Formula  Space group  Case  Method  Remark  Maximum zone-center phonon frequency (no LO-TO splitting) [cm^-1]  expt.
La6AsP3Se2  C2  +2.4% biaxial strain in the (100) plane, other dimensions held  r²SCAN  without LO-TO splitting  243  -
Sr2SeS2  C2/m  -  PBEsol  without LO-TO splitting  259  -
SrZn2GaSi  I4mm  +0.8% uniaxial strain along [100]  MACE-MPA-0 (machine-learned potential)  without LO-TO splitting  292  -
Mg2GeO4  Fd-3m  -  PBEsol  without LO-TO splitting  745  highest zone-centre phonon = 777 cm⁻¹ (powder, Raman)
Pb2SnS2Te  P-3m1  -  PBEsol  without LO-TO splitting  215  -
trigonal ordered Ga0.25Al0.75As0.75Sb0.25  P3m1  biaxially strained by -1.2% in the (0001) plane  r²SCAN  without LO-TO splitting  384  -
Mg2Cd3S4Se  R3m  +1.5% biaxial strain in the (10-10) plane, other dimensions held  PBEsol  without LO-TO splitting  354  -
CaZnOS  P63mc  -  PBEsol+U  without LO-TO splitting  614  -
monoclinic Sr2Ag3In  Cm  at 2 GPa  r²SCAN  without LO-TO splitting  150  -
tetragonal YMn2GeSi  I4mm  -  HSE06  doubtful; without LO-TO splitting  371  -
cubic ordered Hf0.75Ti0.25C  Pm-3m  -  HSE03  without LO-TO splitting  623  -
BaGe2  P-3m1  -  GAM  without LO-TO splitting  187  -
monoclinic K2HfCl2Br4  C2/m  -  PBEsol  without LO-TO splitting  291  -
tetragonal SrAg2GaGe  I4mm  -  SevenNet-0 (machine-learned potential)  without LO-TO splitting  182  -
VWTi2Si4  Pmm2  -  PBEsol  without LO-TO splitting  435  -
monoclinic RbTlPdF3Br  Pm  biaxially strained by +1% in the (001) plane  r²SCAN  without LO-TO splitting  500  -
monoclinic Sc6InBi2S3  C2/m  same cell size and shape as Sc6InGa2S3  PBEsol  without LO-TO splitting  405  -
monoclinic YScGe2O7  C2  -  r²SCAN  without LO-TO splitting  914  -
orthorhombic NbGa  Cmcm  -  SevenNet-0 (machine-learned potential)  without LO-TO splitting  270  -
cubic Ti3PtN  Pm-3m  -  HSE06  without LO-TO splitting  689  -
Pb4SSe2Te  P2/m  -  PET-MAD-S 1.6 (machine-learned potential)  without LO-TO splitting  156  -
orthorhombic NbNi2  Immm  biaxially strained by +3.6% in the (001) plane  vdW-DF-cx  doubtful: the differences between the cells may be largely numerical noise or rounding; without LO-TO splitting  258  -
cubic Cu2As  Fm-3m  same cell size and shape as Rh2As  HSE06  without LO-TO splitting  209  -
orthorhombic Co2N  Pnnm  under +3.6% shear between [010] and [100]  HSE06  without LO-TO splitting  679  -